Simulation summary

CuCr$_5$ in P2/m
functional: SevenNet-l3i5 (machine-learned potential)
atomic volume: 11.7 Å3/atom

BiZn$_2$BaP in F222
functional: r2SCAN
atomic volume: 24.5 Å3/atom

AgHS in Aem2
functional: PET-OMat-S+D3(BJ) (machine-learned potential)
atomic volume: 17.9 Å3/atom

Zn$_2$AuTa$_3$ in P4/mmm
functional: PBEsol
atomic volume: 15.9 Å3/atom

ScTaIr2 in Cmmm
functional: optB88-vdW
atomic volume: 16.5 Å3/atom

PdMn$_2$Nb$_3$ in P4/mmm
functional: BLYP
atomic volume: 15.8 Å3/atom

wurtzite InSb, -0.75% axial strain in the [0001] direction
functional: r2SCAN+D4+SOC
atomic volume: 34.7 Å3/atom
experimental value: unstrained InSb (F-43m): volume = 33.85 Å³/atom (diffraction)

Al$_3$In$_4$N$_2$Sb$_5$ in R3m
functional: PBEsol
atomic volume: 26.2 Å3/atom

InMn$_2$P$_2$ in Cmmm
functional: PET-OMat-S (machine-learned potential)
remark: not the ground state
atomic volume: 17.8 Å3/atom

Mg$_2$STe in P3m1
functional: PET-OMat-S (machine-learned potential)
atomic volume: 28.4 Å3/atom

Ta$_5$Ti in C2/m
functional: HSE06
atomic volume: 17.9 Å3/atom

fluorite-type Al$_2$Pt in Fm-3m, -1.2% axial strain in the [111] direction
functional: rev-vdW-DF2
atomic volume: 17.4 Å3/atom
experimental value: unstrained Al2Pt (Fm-3m): volume = 17.20 Å³/atom (diffraction)